| Crystal | Symmetry | System | Functional | Theoretical largest eigenvalue gap in the neighborhood of the Fermi level [eV] | Theoretical HOMO-LUMO energy gap ΔE_HL [eV] | experimental value |
|---|---|---|---|---|---|---|
| Mg₂SiO₄ | Cmc2₁, #36 | Ga substituting for Mg (6-fold site), substituted fraction x = 1/12 | vdW-DF-cx | 3.182 | 0.000 | undoped Mg2SiO4 (Pnma): optical gap = 8.4 eV (optical absorption and reflectivity) |